First-principles data

r²SCAN gives ZrVSi2O7 in C2 (no spin) an atomic volume of 11.4 Å³ per atom.
HSE gives orthorhombic Co2Ni2Mo3Ta in Fmm2 an atomic volume of 12.9 Å³ per atom.
Experiment gives unstrained C6Cl4O2 (P21/c) a volume of 17.01 Å³/atom (100 K, diffraction). HSE06+D3 gives p-chloranil (C6Cl4O2) ((001)-plane biaxial strain: -0.75%) an atomic volume of 17.6 Å³ per atom.
As measured, unstrained Sr2CuO2Cl2 (I4/mmm) has a volume of 17.63 Å³/atom (diffraction). PET-OMat-S (machine-learned potential) predicts that Sr2CuO2Cl2 in I4/mmm (+3% uniaxial strain along [110]) has an atomic volume of 18.5 Å³ per atom.
PET-OMat-S+D3(BJ) (machine-learned potential) gives monoclinic Sn2HfS2Se4 in Cm ([010] axis strained uniaxially by +2.4%) an atomic volume of 24.7 Å³ per atom.
GGA-PBEsol predicts that rhombohedral USc6O12 in R-3 has an atomic volume of 11.7 Å³ per atom.
r²SCAN predicts that hexagonal Cu3Ru2Y in P6/mmm has an atomic volume of 15.2 Å³ per atom.
GGA-PBEsol predicts that Sb3Al5PAs7 in R3m has an atomic volume of 25.7 Å³ per atom.
GGA-PBEsol predicts that rhombohedral ordered In0.5Ga1.5NAs in R3m (under an applied pressure of 8 GPa) (remark: doubtful: the cell's symmetry or starting geometry may have kept it from a lower structure) has an atomic volume of 16.3 Å³ per atom.
r²SCAN predicts that trigonal SnGa2Ir2 in P-3m1 has an atomic volume of 17.2 Å³ per atom.
r²SCAN gives cubic Cu3V4LuO12 in Im-3 an atomic volume of 9.6 Å³ per atom.
r2SCAN+D3(BJ) predicts that orthorhombic InScTe3 in Cmc2_1 ([100] axis strained uniaxially by -4.5%) has an atomic volume of 32.3 Å³ per atom.
GGA-PBEsol gives V5RuSi2 in P-4m2 an atomic volume of 12.5 Å³ per atom.
r²SCAN gives trigonal ordered RhAl0.5In0.5 in P-3m1 an atomic volume of 14.9 Å³ per atom.
r²SCAN gives Y2Ag5Si2 in P4/mmm an atomic volume of 19.4 Å³ per atom.
In the lab, unstrained CO2 (Pa-3) shows a volume of 14.82 Å³/atom (150 K, diffraction). rev-vdW-DF2 predicts that carbon dioxide phase III ([100] axis strained uniaxially by +1.2%) has an atomic volume of 14.4 Å³ per atom.